Simulation summary

Task: estimate the HSE06 result for stannite Cu2ZnGeS4 (I-42m) (-1.5% biaxial strain in the (001) plane).
Answer: cell volume per atom 18.7 Å^3/atom

Task: estimate the HSE06 result for tetragonal HfTi₂Ga (P4/mmm).
Answer: cell volume per atom 17.3 Å^3/atom

Q: What does PET-OMat-S (machine-learned potential) give for tetragonal Fe₂CoPtNi₂ (P4mm)?
A: The cell volume per atom is 12.1 Å^3/atom.

Task: estimate the PBEsol result for Sr2Au2Sn (C2/m).
Answer: cell volume per atom 26.5 Å^3/atom

Q: What does SevenNet-0 (machine-learned potential) give for rhombohedral SrLaPS (R3m)?
A: The cell volume per atom is 28.2 Å^3/atom.

Q: What does HSE06+D3(BJ) give for Bi3S3O2 (I4/mmm) (+0.8% biaxial strain in the (001) plane)?
A: The cell volume per atom is 20.0 Å^3/atom.
Experiment gives unstrained Bi3S3O2 (I4/mmm) a volume of 20.31 Å³/atom (diffraction).

Task: estimate the r²SCAN-L result for monoclinic HfTi₂N₂ (C2/m).
Answer: cell volume per atom 12.3 Å^3/atom

Task: estimate the PBEsol result for In2Al2N3As (P-4m2).
Answer: cell volume per atom 15.2 Å^3/atom

Q: What does PBEsol give for K2RbBiF6 (R3) (+3% biaxial strain in the (11-20) plane)?
A: The cell volume per atom is 21.4 Å^3/atom.

Task: estimate the r²SCAN result for anti-CdI2-type dititanium oxide.
Answer: cell volume per atom 12.1 Å^3/atom

Task: estimate the r²SCAN+D3(BJ)-ATM result for rhombohedral In₅NP₂As₂ (R3m).
Answer: cell volume per atom 24.4 Å^3/atom

Q: What does r²SCAN+D4 give for orthorhombic CdSiPBi (I2₁2₁2₁) (uniaxial strain ∥ [010]: -1.2%)?
A: The cell volume per atom is 26.3 Å^3/atom.

Task: estimate the r²SCAN result for orthorhombic IrPt₂Cu (Pmmm).
Answer: cell volume per atom 14.2 Å^3/atom

Task: estimate the HSE06 result for tetragonal Hf₄W (I4/m).
Answer: cell volume per atom 21.4 Å^3/atom

Task: estimate the HSE06 result for triclinic NaAgIn₂Se₃Te (P1).
Answer: cell volume per atom 31.0 Å^3/atom

Task: estimate the r²SCAN result for hexagonal HfTa₅N₆ (P-6m2).
Answer: cell volume per atom 10.7 Å^3/atom

Q: What does rigid-ion Morse (force field) give for orthorhombic Ba₂SrO₃ (Immm)?
A: The cell volume per atom is 19.5 Å^3/atom.

Task: estimate the HSE12 result for Sr2Hg4AlInSi2 (C2).
Answer: cell volume per atom 24.0 Å^3/atom

Q: What does SevenNet-l3i5 (machine-learned potential) give for orthorhombic Lu₂Co₂Al (Immm)?
A: The cell volume per atom is 17.5 Å^3/atom.

Task: estimate the PBEsol+D3(BJ) result for tetragonal K₂HgTe₂ (I4/mmm).
Answer: cell volume per atom 40.7 Å^3/atom

Task: estimate the PBEsol result for PbSe2O6 (P21/c).
Answer: cell volume per atom 16.2 Å^3/atom

Task: estimate the PBEsol result for orthorhombic AgSb (Amm2).
Answer: cell volume per atom 22.9 Å^3/atom

Task: estimate the PBEsol result for Cs4Ca2Te3S (Cm).
Answer: cell volume per atom 45.2 Å^3/atom

Q: What does r²SCAN give for orthorhombic Zn₂InPN₄ (Pmn2₁)?
A: The cell volume per atom is 11.5 Å^3/atom.

Q: What does rev-vdW-DF2 give for 2H-tungsten ditelluride (P6₃/mmc) (uniaxial strain ∥ [0001]: +1%)?
A: The cell volume per atom is 25.7 Å^3/atom.

Q: What does PBEsol give for KTiF2Cl2 (P4/mmm)?
A: The cell volume per atom is 20.6 Å^3/atom.

Q: What does HSEsol give for Al4LaY (F-43m)?
A: The cell volume per atom is 21.0 Å^3/atom.

Task: estimate the TM result for monoclinic ordered Sc₀.₂₅In₀.₂₅Al₀.₅N (P2/m).
Answer: cell volume per atom 10.1 Å^3/atom

Task: estimate the r²SCAN result for HfNbGe2 (R-3m).
Answer: cell volume per atom 18.9 Å^3/atom

Q: What does SCAN give for tetragonal HfPtPd₂ (P4/mmm)?
A: The cell volume per atom is 15.5 Å^3/atom.

Task: estimate the PBEsol result for orthorhombic BaSrSi (Pnma).
Answer: cell volume per atom 34.5 Å^3/atom

Q: What does MACE-MPA-0 (machine-learned potential) give for hexagonal PdAl₂ (P-62m)?
A: The cell volume per atom is 15.4 Å^3/atom.